Computed values

- orthorhombic MgAuSn$_{2}$ [Cmcm, #63]: PET-OMat-S (machine-learned potential) (remark: without LO-TO splitting) highest zone-center phonon 150 cm⁻¹
- rock-salt YN [Fm$\bar{3}$m, #225], +0.8% equibiaxial strain in (110): MACE-MPA-0+D3(BJ) (machine-learned potential) (remark: without LO-TO splitting) highest zone-center phonon 215 cm⁻¹
- tetragonal SrCrFeP$_{2}$ [I$\bar{4}$m2, #119]: PET-OMat-S (machine-learned potential) (remark: without LO-TO splitting) highest zone-center phonon 405 cm⁻¹
- tetragonal Fe$_{2}$NiZnN [P4/mmm, #123]: PET-OMat-S (machine-learned potential) (remark: without LO-TO splitting) highest zone-center phonon 633 cm⁻¹
- tetragonal NbRhNi$_{2}$ [P4/mmm, #123]: PET-OMat-S (machine-learned potential) (remark: without LO-TO splitting) highest zone-center phonon 238 cm⁻¹
- Hf2TaFe4Ge4 [Immm]: MACE-MPA-0 (machine-learned potential) (remark: without LO-TO splitting) highest zone-center phonon 294 cm⁻¹
- CAsF5N2OTe2 [P21/c]: SevenNet-0+D3(BJ) (machine-learned potential) (remark: doubtful: it relaxed to a cell whose proportions differ from the given one's by over 8%; without LO-TO splitting) highest zone-center phonon 1465 cm⁻¹
- alpha-quartz SiO$_{2}$: PBEsol (remark: without LO-TO splitting) highest zone-center phonon 1140 cm⁻¹; vs measured: highest zone-centre phonon = 1157 cm⁻¹ (1.5 K, infrared reflectivity fit)
- Gd3Fe3AlGa2 [Amm2]: PET-OMat-S (machine-learned potential) (remark: without LO-TO splitting) highest zone-center phonon 233 cm⁻¹
- tetragonal ordered In$_{0.8}$Ga$_{0.2}$N [I$\bar{4}$, #82]: PBEsol (remark: without LO-TO splitting) highest zone-center phonon 599 cm⁻¹
- Bi2InGaC2O2 [P3m1]: SevenNet-0+D3(BJ) (machine-learned potential) (remark: without LO-TO splitting) highest zone-center phonon 506 cm⁻¹
- monoclinic AuHg$_{2}$InS$_{4}$ [Cm, #8]: PET-MAD-S 1.6 (machine-learned potential) (remark: without LO-TO splitting) highest zone-center phonon 320 cm⁻¹
- monoclinic CuMoO$_{4}$ [C2/c, #15]: PET-OMat-S (machine-learned potential) (remark: without LO-TO splitting) highest zone-center phonon 796 cm⁻¹
- tetragonal Zr$_{5}$Ni$_{4}$Al [P4/m, #83]: EAM (force field) (remark: without LO-TO splitting) highest zone-center phonon 280 cm⁻¹
- monoclinic LiAgPb$_{2}$S$_{3}$ [Cm, #8]: PBEsol (remark: without LO-TO splitting) highest zone-center phonon 391 cm⁻¹
- orthorhombic MgCdHg$_{2}$Se$_{4}$ [Pmm2, #25]: PBEsol (remark: without LO-TO splitting) highest zone-center phonon 277 cm⁻¹
- BaCrS2O8 [R-3]: MACE-MPA-0 (machine-learned potential) (remark: without LO-TO splitting) highest zone-center phonon 1063 cm⁻¹
- rhombohedral Ti$_{2}$Co$_{3}$Cu [R$\bar{3}$m, #166]: PBEsol (remark: without LO-TO splitting) highest zone-center phonon 407 cm⁻¹
- trigonal Cd$_{5}$BeSe$_{4}$Te$_{2}$ [P3m1, #156]: PBEsol (remark: without LO-TO splitting) highest zone-center phonon 511 cm⁻¹
- tetragonal Zr$_{5}$SnSi$_{2}$ [I4/mcm, #140]: PET-OMat-S (machine-learned potential) (remark: without LO-TO splitting) highest zone-center phonon 353 cm⁻¹
- orthorhombic Y$_{3}$Ir$_{3}$Sn [Cmcm, #63]: MACE-MPA-0 (machine-learned potential) (remark: without LO-TO splitting) highest zone-center phonon 180 cm⁻¹
- tetragonal TaFe$_{2}$Al [P4/mmm, #123]: PET-OMat-S (machine-learned potential) (remark: without LO-TO splitting) highest zone-center phonon 373 cm⁻¹
- hexagonal SrZnOTe [P6$_{3}$mc, #186]: PBEsol (remark: without LO-TO splitting) highest zone-center phonon 568 cm⁻¹
- tetragonal LaPdAl$_{5}$ [P4/mmm, #123]: PBEsol (remark: without LO-TO splitting) highest zone-center phonon 327 cm⁻¹
- rhombohedral Co$_{4}$As$_{4}$Te$_{3}$Se [R3, #146]: MACE-MPA-0 (machine-learned potential) (remark: without LO-TO splitting) highest zone-center phonon 246 cm⁻¹
- tetragonal Hf$_{5}$Fe$_{4}$Ga [P4/mmm, #123]: PBEsol (remark: without LO-TO splitting) highest zone-center phonon 236 cm⁻¹
- monoclinic BaSCl [C2/m, #12]: LDA (remark: without LO-TO splitting) highest zone-center phonon 456 cm⁻¹
- tetragonal BaAgCuSb$_{2}$ [P4/nmm, #129]: HSE06 (remark: without LO-TO splitting) highest zone-center phonon 167 cm⁻¹
- Sc4C3P [R-3m]: PBEsol (remark: without LO-TO splitting) highest zone-center phonon 532 cm⁻¹
- hexagonal CsPbSiO$_{3}$F [P$\bar{6}$m2, #187]: SevenNet-0+D3(BJ) (machine-learned potential) (remark: without LO-TO splitting) highest zone-center phonon 1087 cm⁻¹
- BaHgAsF [P4/nmm]: PET-MAD-S 1.6 (machine-learned potential) (remark: without LO-TO splitting) highest zone-center phonon 232 cm⁻¹
- monoclinic W$_{9}$Nb$_{2}$ [C2/m, #12]: PET-OMAD-S (machine-learned potential) (remark: without LO-TO splitting) highest zone-center phonon 234 cm⁻¹